Simulation summary

formula & symmetry & system & method & result & experimental value \\
\hline
InGaN2 & Cm, No. 8 & - & DFT-PBEsol & lattice constant a 22.64 angstrom; length of lattice vector b 3.349 angstrom; c 5.833 angstrom; mass per unit volume 6.606 g/cm3; average nearest-neighbor distance 2.002 angstrom; cell angle beta (conventional cell) 104.9 degrees & - \\
BiVS4 & P-6m2, No. 187 & FM state & PBE+D3(BJ) & lattice constant a 3.414 angstrom; c 11.88 angstrom; mass per unit volume 5.373 g/cm3; average nearest-neighbor distance 2.567 angstrom & - \\
β-Ga2O3 & C2/m & -1.2% biaxial strain in the (001) plane & DFT-PBEsol & lattice constant a 12.13 angstrom; length of lattice vector b 3.013 angstrom; c 5.860 angstrom; mass per unit volume 5.983 g/cm3; average nearest-neighbor distance 1.862 angstrom; shortest O–neighbor distance in the first coordination shell 1.836 angstrom & Ga2O3 (C2/m): a = 4.982, c = 13.433 Å (298 K, on the paper's own axes); unstrained Ga2O3 (β, C2/m): density = 5.95 g/cm³ \\
YLuSe2F2 & R-3m, No. 166 & -1.6% (0001) biaxial strain & DFT-PBE & lattice constant a 3.973 angstrom; c 26.94 angstrom; mass per unit volume 6.221 g/cm3; average nearest-neighbor distance 2.560 angstrom; shortest F–neighbor distance in the first coordination shell 2.330 angstrom; maximum distance from F to its first-shell neighbors 2.434 angstrom & - \\
CsCl-type MnPd & - & - & DFT-PBE & lattice constant a 3.107 angstrom; mass per unit volume 8.934 g/cm3; average nearest-neighbor distance 2.691 angstrom & a = 3.16 Å (β, CsCl type, approximate) \\
BaAlGe & P-6m2 & +2.25% biaxial strain in the (0001) plane & DFT-PBE & lattice constant a 4.482 angstrom; c 5.103 angstrom; mass per unit volume 4.431 g/cm3; average nearest-neighbor distance 2.937 angstrom; shortest Al–neighbor distance in the first coordination shell 2.588 angstrom; maximum distance from Al to its first-shell neighbors 2.588 angstrom & unstrained BaAlGe (P-6m2): a = 4.351, c = 5.14 Å (experimental lattice constant quoted from Evans et al.) \\
AuCuSn2 & Pnnm & +2% uniaxial strain along [010] & DFT-r2SCAN & lattice constant a 5.254 angstrom; length of lattice vector b 7.435 angstrom; c 4.296 angstrom; mass per unit volume 9.855 g/cm3; average nearest-neighbor distance 2.685 angstrom; shortest Cu–neighbor distance in the first coordination shell 2.627 angstrom & - \\
ZrTi2VSi4 & Pmm2 & at 16 GPa & DFT-PBEsol & lattice constant a 3.510 angstrom; length of lattice vector b 7.507 angstrom; c 4.036 angstrom; mass per unit volume 5.468 g/cm3; average nearest-neighbor distance 2.553 angstrom; shortest Zr–neighbor distance in the first coordination shell 2.617 angstrom & - \\
FePd6Au & P4/mmm, No. 123 & +0.5% (110) biaxial strain & DFT-PBE & lattice constant a 3.951 angstrom; c 7.881 angstrom; mass per unit volume 12.03 g/cm3; average nearest-neighbor distance 2.738 angstrom; shortest Pd–neighbor distance in the first coordination shell 2.723 angstrom; maximum distance from Pd to its first-shell neighbors 2.859 angstrom & - \\
Cd3HgSe4 & P-43m, No. 215 & - & DFT-PBEsol & lattice constant a 6.092 angstrom; mass per unit volume 6.271 g/cm3; average nearest-neighbor distance 2.634 angstrom & - \\
Mo2V2S7Se & Pm & -2% uniaxial strain along [001] & PBE+D3(BJ) & lattice constant a 5.478 angstrom; length of lattice vector b 3.165 angstrom; c 11.66 angstrom; mass per unit volume 4.907 g/cm3; average nearest-neighbor distance 2.376 angstrom; shortest V–neighbor distance in the first coordination shell 2.340 angstrom & - \\
Sn6SSe5 & Amm2, No. 38 & -1% (001) biaxial strain & rev-vdW-DF2 & lattice constant a 12.62 angstrom; length of lattice vector b 4.189 angstrom; c 11.78 angstrom; mass per unit volume 6.074 g/cm3; average nearest-neighbor distance 2.731 angstrom; shortest Sn–neighbor distance in the first coordination shell 2.616 angstrom & - \\